| Compound | Symmetry | Case | Functional | Volume per atom [Å3/atom] | experiment |
|---|---|---|---|---|---|
| rhombohedral Ga2Cd2O5 | #160 | - | MACE-MPA-0 (machine-learned potential) | 13.1 | - |
| orthorhombic Ti2GeSi2 | #71 | - | DFT (PBEsol) | 15.1 | - |
| PbO | Fm-3m | - | PET-OMAD-S (machine-learned potential) | 17.4 | PbO (P4/nmm): volume 19.68 Å³/atom (77 K, diffraction) |
| tetragonal In3MgBa | #119 | (001) in-plane biaxial strain of +0.5% | SevenNet-0 (machine-learned potential) | 30.7 | - |
| tetragonal Al2VZr | #123 | - | hybrid DFT (HSE06) | 16.5 | - |
| tetragonal Mg2SeTe | #123 | - | DFT (r2SCAN) | 23.5 | - |
| orthorhombic VWSiGe3 | #38 | - | DFT (PBEsol) | 14.2 | - |
| TaNb3Mo4 | Pmmm | +0.8% uniaxial strain along [010] | DFT (r2SCAN) | 16.7 | - |
| SrMg2H6 | P4/mmm | - | AM05+SOC | 12.7 | - |
| ZnTa2O6 | P42/mnm | - | DFT (r2SCAN) | 11.5 | ZnTa2O6 (Pbcn): volume 11.32 Å³/atom (diffraction) |
| trigonal AlNaTe2 | #164 | - | DFT (PBEsol) | 26.6 | - |
| monoclinic PbO2 | #12 | ε_[010] = +1%, uniaxial | DFT (PBEsol) | 14.8 | unstrained PbO2 (P42/mnm): volume 13.88 Å³/atom (diffraction) |
| orthorhombic Ga2Al2N2AsSb | #25 | - | DFT (PBEsol) | 17.7 | - |
| trigonal Sn2ZrS4Se2 | #156 | under an applied pressure of 4 GPa | PET-OMat-S+D3(BJ) (machine-learned potential) | 21.2 | - |
| tetragonal AuZn2Pt | #123 | - | PET-OMAD-S (machine-learned potential) | 14.6 | - |
| NiAs-type IrSn | P63/mmc | +1.5% biaxial strain in the (11-20) plane | MACE-MPA-0 (machine-learned potential) | 20.1 | unstrained IrSn (P63/mmc): volume 19.05 Å³/atom (diffraction) |